crystal, space group, system, method, remark, result, observed
Y2ScMg, P4mm, -, HSEsol, -, electronic density of states near the Fermi level (within about 0.2 eV) 0.977 states/eV per atom; average electron speed at the Fermi level 2.526 10⁵ m/s, -
D022 TaPd3, I4/mmm, under uniaxial strain of +3.6% in the [100] direction, r²SCAN, -, volume 15 Å³/atom, unstrained TaPd3 (I4/mmm): volume 15.01 Å³/atom (diffraction)
hexagonal NbRu2, P63/mmc, -, LDA, -, volume 14 Å³/atom, -
tetragonal CaZn4, I4/mmm, -, GGA-PBEsol, -, electronic density of states near the Fermi level (within about 0.2 eV) 0.480 states/eV per atom; polarization-averaged intraband plasma energy 7.493 eV; unscreened plasma energy in the basal plane 7.707 eV; Drude plasma frequency for light polarized along c 7.048 eV; directionally averaged resistivity–mean free path product 8.200 10⁻¹⁶ Ω m²; ρλ figure of merit for basal-plane transport 7.508 10⁻¹⁶ Ω m², -
monoclinic Ba4SbICl4, Cm, under uniaxial strain of +0.5% in the [010] direction, r²SCAN, -, lowest zone-centre optic mode frequency (negative when imaginary) 38.56 1/cm; average electronic part of the relative permittivity 3.858; isotropically averaged refractive index n(λ → ∞) 1.964, -
CsPdBr3, C2/m, +1.5% biaxial strain in the (100) plane, PBEsol+DMFT, -, calculated band gap 1.5 eV, -
cubic CdRh2In, Fm-3m, -, HISS, without LO-TO splitting, ω_max(Γ) 195 1/cm, -
rhombohedral In5Ga2Sb5As2, R3m, at p = 3 GPa, GGA-PBEsol, -, lowest zone-centre optic mode frequency (negative when imaginary) 19.27 1/cm, -
trigonal Cs2PbF6, P-3m1, -, HSE, -, calculated band gap 5.9 eV, -
monoclinic Ca4O3F2, C2/m, -, r²SCAN+D4, doubtful, m_h* (harmonic average over directions) 1.704 mₑ, -
TeAsBr, P63mc, on the lattice of TeAsCl, HSE06+D3, -, lowest zone-centre optic mode frequency (negative when imaginary) 27.75 1/cm, -
Ag3Zn5, Cmmm, -, MACE-MPA-0 (machine-learned potential), doubtful: it relaxed to a cell whose proportions differ from the given one's by over 8%, Voigt–Reuss–Hill shear modulus 20.53 GPa; Young's modulus E in the Hill approximation 56.53 GPa; Voigt-Reuss-Hill Poisson ratio ν_VRH 0.377; aggregate compressional wave velocity V_P 3.482 km s⁻¹; v_t (polycrystal) 1.549 km s⁻¹; Debye temperature from elastic constants 207.5 K, -
tetragonal BeCdSn2Bi4, I-4, -, HSE, -, volume 34 Å³/atom, -
Cs2GeCl6, Fm-3m, -, r²SCAN, -, ρ_calc 3.309 g/cm^3; mean distance to the closest neighbouring atom 2.617 Å; cell parameter a 10.34 Å; average bond length from Cs to its 12 closest atoms 3.666 Å, "density 3.45 g/cm³ ((NH4)2PtCl6 type, single crystal), a = 10.21 Å"
tetragonal NdCuP2, I-4m2, -, GGA-PBEsol, -, magnetic moment 0.8 μB per atom, -
W2TiMoTe8, P-6m2, -, r²SCAN+SOC, -, electronic density of states near the Fermi level (within about 0.4 eV) 0.221 states/eV per atom, -